First-principles data

rhombohedral Zn2GeO4 [R-3, no. 148] by HSE06+D3 -> mean atomic volume 13.2 Å³/atom; vs measured: volume = 13.41 Å³/atom (diffraction)